DFT-LDA run on CsCl-type RuSi in Pm-3m finished: longitudinal sound speed in the polycrystalline material = 7.142 km/s, polycrystalline transverse sound velocity = 3.700 km/s, elastic-constant Debye temperature T_D = 535.8 K
MACE-MPA-0 (machine-learned potential) run on Cu3Au-type NaPb3 finished: longitudinal sound speed in the polycrystalline material = 2.351 km/s, polycrystalline transverse sound velocity = 1.163 km/s, elastic-constant Debye temperature T_D = 125.3 K
GFN1-xTB (tight binding) run on 3C-SiC in F-43m finished: longitudinal sound speed in the polycrystalline material = 11.46 km/s, polycrystalline transverse sound velocity = 6.819 km/s, elastic-constant Debye temperature T_D = 1002 K; vs lab value: longitudinal speed of sound = 11.2 km/s (cubic), Debye temperature = 1200 K (3C, 300 K); SiC (P63mc): transverse speed of sound = 7.62 km/s (ceramic, pressureless sintered Regular Hexoloy, residual porosity, density 3.152 g/cm3, ultrasonic)
optB88-vdW run on cubic BaSnO3 in Pm-3m finished: longitudinal sound speed in the polycrystalline material = 5.930 km/s, polycrystalline transverse sound velocity = 3.675 km/s, elastic-constant Debye temperature T_D = 490.5 K; vs lab value: longitudinal speed of sound = 6373 m/s, or 6.373 km/s (cubic, ceramic, ultrasonic pulse-echo), transverse speed of sound = 3333 m/s, or 3.333 km/s (cubic, single crystal, 298 K, flux-grown), Debye temperature = 522 K (polycrystal, 95% dense, from elastic constants, ultrasonic pulse-echo sound speeds)
GFN1-xTB (tight binding) run on Ga4SbAs3 in P-43m, on the lattice of In4SbAs3 finished: longitudinal sound speed in the polycrystalline material = 3.394 km/s, polycrystalline transverse sound velocity = 2.097 km/s, elastic-constant Debye temperature T_D = 222.2 K
GGA-PBEsol run on YPtBi in F-43m finished: longitudinal sound speed in the polycrystalline material = 3.780 km/s, polycrystalline transverse sound velocity = 2.021 km/s, elastic-constant Debye temperature T_D = 231.3 K; vs lab value: Debye temperature = 222 K (single crystal, calorimetric, relaxation calorimetry)
r²SCAN run on rock-salt SnS finished: longitudinal sound speed in the polycrystalline material = 4.515 km/s, polycrystalline transverse sound velocity = 2.562 km/s, elastic-constant Debye temperature T_D = 292.5 K; vs lab value: SnS (Pnma): longitudinal speed of sound = 3715 m/s (ultrasonic pulse echo), transverse speed of sound = 1701 m/s (ultrasonic pulse echo); SnS (orthorhombic, Pnma): Debye temperature = 270 K (80 K)
DFT-LDA run on diamond-cubic Ge in Fd-3m finished: longitudinal sound speed in the polycrystalline material = 5.167 km/s, polycrystalline transverse sound velocity = 3.175 km/s, elastic-constant Debye temperature T_D = 373.2 K; vs lab value: longitudinal speed of sound = 5400 m/s, transverse speed of sound = 3.18 km/s (298 K, quasi-isotropic), Debye temperature = 378 K (diamond cubic, calorimetric, from low-temperature heat capacity)
r²SCAN run on rock-salt SnSe in Fm-3m finished: longitudinal sound speed in the polycrystalline material = 4.012 km/s, polycrystalline transverse sound velocity = 2.314 km/s, elastic-constant Debye temperature T_D = 254.3 K; vs lab value: SnSe (Pnma): transverse speed of sound = 1250 m/s, or 1.25 km/s (ultrasonic pulse echo), Debye temperature = 141 K (from elastic constants, ultrasonic pulse echo); SnSe (α, Pnma): longitudinal speed of sound = 2717 m/s
DFT-LDA run on cubic Cu2Se in Fm-3m finished: longitudinal sound speed in the polycrystalline material = 3.871 km/s
MACE-MPA-0 (machine-learned potential) run on BaSrPb2O6 in Fm-3m finished: longitudinal sound speed in the polycrystalline material = 4.829 km/s, polycrystalline transverse sound velocity = 2.687 km/s, elastic-constant Debye temperature T_D = 352.7 K
DFT-LDA run on zinc-blende SiGe finished: longitudinal sound speed in the polycrystalline material = 6.453 km/s, polycrystalline transverse sound velocity = 3.922 km/s, elastic-constant Debye temperature T_D = 470.7 K
PET-OMat-S (machine-learned potential) run on Fe3ZnC in Pm-3m finished: longitudinal sound speed in the polycrystalline material = 6.126 km/s, polycrystalline transverse sound velocity = 3.353 km/s, elastic-constant Debye temperature T_D = 506.1 K
MACE-MPA-0 (machine-learned potential) run on cubic CsCaCl3 finished: longitudinal sound speed in the polycrystalline material = 3.743 km/s, polycrystalline transverse sound velocity = 2.081 km/s, elastic-constant Debye temperature T_D = 215.5 K
PET-OMAD-S (machine-learned potential) run on simple cubic Bi finished: longitudinal sound speed in the polycrystalline material = 2.669 km/s, polycrystalline transverse sound velocity = 1.414 km/s, elastic-constant Debye temperature T_D = 146.2 K; vs lab value: Bi (R-3m): longitudinal speed of sound = 2.18 km/s (polycrystal, 293 K), transverse speed of sound = 1.1 km/s (polycrystal, 293 K); Bi (rhombohedral, R-3m): Debye temperature = 119 K
PBEsol+D3(BJ) run on Ge3As4 in P-43m (remark: doubtful) finished: longitudinal sound speed in the polycrystalline material = 4.033 km/s, polycrystalline transverse sound velocity = 1.984 km/s, elastic-constant Debye temperature T_D = 237.2 K
PET-OMat-S (machine-learned potential) run on VRu in Pm-3m, on the lattice of VFe finished: longitudinal sound speed in the polycrystalline material = 7.472 km/s, polycrystalline transverse sound velocity = 3.402 km/s, elastic-constant Debye temperature T_D = 499.9 K
PET-OMAD-S (machine-learned potential) run on Cd4TeSe3 in P-43m finished: longitudinal sound speed in the polycrystalline material = 3.409 km/s, polycrystalline transverse sound velocity = 1.574 km/s, elastic-constant Debye temperature T_D = 170.6 K
PET-OMat-S (machine-learned potential) run on L12 ScIr3 finished: longitudinal sound speed in the polycrystalline material = 4.631 km/s, polycrystalline transverse sound velocity = 2.512 km/s, elastic-constant Debye temperature T_D = 335.7 K
MACE-MPA-0 (machine-learned potential) run on CoCuAl2 in Fm-3m finished: longitudinal sound speed in the polycrystalline material = 6.403 km/s, polycrystalline transverse sound velocity = 3.173 km/s, elastic-constant Debye temperature T_D = 461.3 K
rigid-ion Morse (force field) run on Mg4SnSiO8 in F-43m finished: longitudinal sound speed in the polycrystalline material = 7.430 km/s, polycrystalline transverse sound velocity = 3.749 km/s, elastic-constant Debye temperature T_D = 566.7 K
PET-OMat-S (machine-learned potential) run on B2 LaMg finished: longitudinal sound speed in the polycrystalline material = 3.473 km/s, polycrystalline transverse sound velocity = 1.850 km/s, elastic-constant Debye temperature T_D = 195.4 K
r²SCAN run on zinc-blende SiSn finished: longitudinal sound speed in the polycrystalline material = 5.164 km/s, polycrystalline transverse sound velocity = 3.063 km/s, elastic-constant Debye temperature T_D = 335.6 K
r²SCAN run on InAl5P6 in Pmm2 finished: longitudinal sound speed in the polycrystalline material = 7.306 km/s, polycrystalline transverse sound velocity = 4.132 km/s, elastic-constant Debye temperature T_D = 493.4 K
MACE-MPA-0 (machine-learned potential) run on Mo4FeSe8 in F-43m finished: longitudinal sound speed in the polycrystalline material = 4.525 km/s, polycrystalline transverse sound velocity = 2.414 km/s, elastic-constant Debye temperature T_D = 293.0 K
PET-OMAD-S (machine-learned potential) run on rock-salt PbTe finished: longitudinal sound speed in the polycrystalline material = 2.816 km/s, polycrystalline transverse sound velocity = 1.543 km/s, elastic-constant Debye temperature T_D = 159.1 K; vs lab value: longitudinal speed of sound = 2910 m/s, or 2.91 km/s (rock-salt, ultrasonic), transverse speed of sound = 1600 m/s (NaCl type), Debye temperature = 135.9 K (diffraction, average of cation and anion sublattice values from atomic displacements, laboratory powder XRD)
SevenNet-0 (machine-learned potential) run on BaCaHf2O6 in Fm-3m finished: longitudinal sound speed in the polycrystalline material = 6.363 km/s, polycrystalline transverse sound velocity = 3.651 km/s, elastic-constant Debye temperature T_D = 496.9 K
PET-MAD-S 1.6 (machine-learned potential) run on AgAl3 in Pm-3m, on the lattice of CuAl3 finished: longitudinal sound speed in the polycrystalline material = 6.576 km/s, polycrystalline transverse sound velocity = 3.270 km/s, elastic-constant Debye temperature T_D = 448.0 K
PET-MAD-S 1.6 (machine-learned potential) run on CsCl-type TlI finished: longitudinal sound speed in the polycrystalline material = 2.030 km/s, polycrystalline transverse sound velocity = 1.109 km/s, elastic-constant Debye temperature T_D = 109.0 K; vs lab value: TlI (Cmcm): Debye temperature = 103 K (polycrystal, calorimetric, specific heat at 1.7-20 K)
MACE-MPA-0 (machine-learned potential) run on K4Br3Cl in Im-3m finished: longitudinal sound speed in the polycrystalline material = 2.760 km/s, polycrystalline transverse sound velocity = 1.488 km/s, elastic-constant Debye temperature T_D = 156.0 K
GGA-PBE run on wurtzite InP finished: longitudinal sound speed in the polycrystalline material = 4.691 km/s, polycrystalline transverse sound velocity = 2.595 km/s, elastic-constant Debye temperature T_D = 289.1 K; vs lab value: InP (F-43m): longitudinal speed of sound = 5.13 km/s, transverse speed of sound = 3.08 km/s, Debye temperature = 420 K
MACE-MPA-0 (machine-learned potential) run on cubic GeTe in Fm-3m finished: longitudinal sound speed in the polycrystalline material = 3.877 km/s, polycrystalline transverse sound velocity = 2.294 km/s, elastic-constant Debye temperature T_D = 251.8 K; vs lab value: GeTe (rhombohedral, R3m): longitudinal speed of sound = 3.384 km/s (ceramic, 300 K, ultrasonic flaw detector), transverse speed of sound = 1.959 km/s (ceramic, 300 K, ultrasonic flaw detector); GeTe (trigonal, distorted NaCl, R3m): Debye temperature = 205 K (calorimetric, 3-D Debye fit to heat capacity, 50 K to room temperature)